Calculated properties

formula & symmetry & case & functional & remark & result & expt. \\
\hline
YMnAlS4 & Imma & Ge substituting for Al, 1 in 4 & EV93 & not the ground state; doubtful: the moment doesn't fit the electron count, so bands are partly filled on this k-mesh & net μ$_{spin}$ per cell 19.27 μ_B; highest spin magnetic moment among all atomic sites 4.342 μ_B & - \\
1T-PtSe2 & P-3m1 & neutral N interstitial, 27-atom cell, Se-rich & vdW-DF-C09 & doubtful: it includes the strain energy of another functional's geometry & formation energy 2.70 eV & - \\
Al$_2$Ir$_2$La & - & thin (100)-oriented layer, thickness ≈ 8 Å, indices referred to the ordered cell, Ga substituted for the outermost Al & r2SCAN & - & vacuum work function 3.95 eV & - \\
LiRuO3 & P21/m & (001) surface, 14.2 Å film & LDA & - & computed energy band gap 0.00 eV & - \\
YScIn2N4 & C2/m & - & DD-RSH-CAM & - & computed max. energy gap near E$_F$ 2.378 eV; computed energy gap between occupied and unoccupied states 2.378 eV & - \\
FeSr$_2$O$_3$F & I4mm & neutral $\mathrm{V_{Sr}}$ center (next to 4 F and 5 O), 28-atom simulation cell, with respect to the elemental phases & HSE06 & doubtful & formation energy 7.71 eV & - \\
alpha-PbO2 & Pbcn & Ge substituting for Pb, 1 in 8 & HSE06 & doubtful: it includes the strain energy of another functional's geometry & energy of substitution -2.05 eV & - \\
MgTi2Sn & P4/mmm & - & PBEsol & - & formation energy from the elements -0.21 eV/atom & - \\
Si$_6$CGe$_5$ & C2 & - & HSE06 & - & computed energy band gap 0.75 eV & - \\
CrRu5Si4 & P4/mmm & - & PBEsol & not the ground state & softest optical mode frequency at q = 0 (negative if unstable) 68.50 cm⁻¹ & - \\
γ-InSe & R3m & Au substituting for In (site 2 of 2), 7.14% Au & DD-RSH-CAM & doubtful & computed max. energy gap near E$_F$ 0.944 eV & undoped InSe (layered bulk crystal, polytype not specified, R3m): band gap = 1.35 eV (optical transmission) \\
tetragonal GeP & I4mm & neutral Ge vacancy, 32-atom cell & r2SCAN+SOC & - & D(E) averaged from about 0.4 eV below to about 0.4 eV above E$_F$ 0.245 states/eV per atom & - \\
Zn$_5$S$_3$Se$_2$ & Imm2 & (1 0 0) slab, 5.8 Å thick film & PET-MAD-S 1.6 (machine-learned potential) & - & surface formation energy 0.52 J m-2 & - \\
ZrHf$_2$ScN$_4$ & P2/m & - & r2SCAN+SOC & - & D(E) averaged from about 0.4 eV below to about 0.4 eV above E$_F$ 0.281 states/eV per atom & - \\
CoAuSn4 & P4/mmm & (101) surface, 7.4 Å film & PBEsol & - & surface formation energy 0.59 J m-2 & - \\
AuPd & Pmma & neutral $\mathrm{V_{Au}}$ center, 32-atom supercell, Au-rich conditions & PET-OMAD-S (machine-learned potential) & - & formation energy 1.63 eV & - \\
Sn$_2$CdPbSe$_4$ & Pmmm & - & r2SCAN & - & formation energy from the elements -0.53 eV/atom & - \\
Cu$_2$MgO$_4$ & Imma & neutral $\mathrm{V_{Mg}}$ center, supercell size: 28 atoms & PBEsol+DMFT & - & largest long-lived d-shell local moment in the paramagnetic state 0.343 μ_B; max. d-shell μ$_{inst}$ 0.998 μ_B & - \\
ZnBeSi$_2$As$_4$ & C2 & - & r2SCAN & - & formation energy from the elements -0.28 eV/atom & - \\
Co$_4$RhIr$_3$ & R3m & - & LDA & - & D(E) averaged from about 0.2 eV below to about 0.2 eV above E$_F$ 1.245 states/eV per atom; spin polarization near E$_F$ -32.18 %; highest spin magnetic moment among all atomic sites 1.679 μ_B & - \\
UNi2Sn & Fm-3m & - & PBEsol & - & lattice constant a 6.379 angstrom; theoretical density 12.13 g/cm³; avg. NN distance r$_{NN}$ 2.762 angstrom; minimum interatomic distance 2.762 angstrom & a = 6.485 Å (diffraction) \\
GeTe$_2$ & I$\bar{4}$2d & (1 1 0) slab, 8.2 Å thick film & r2SCAN & - & E$_{vac}$ − E$_{CBM}$ 4.15 eV & - \\
Ga$_2$Cu$_3$Mg & P6$_3$/mmc & (10$\bar{1}$0) slab, 3.6 Å thick film & HSE06 & - & vacuum work function 4.28 eV & - \\
CaLa2P & R-3m & (11-20) surface, 4.0 Å film & HSE06 & doubtful: it includes the strain energy of another functional's geometry & surface formation energy 0.78 J m-2 & - \\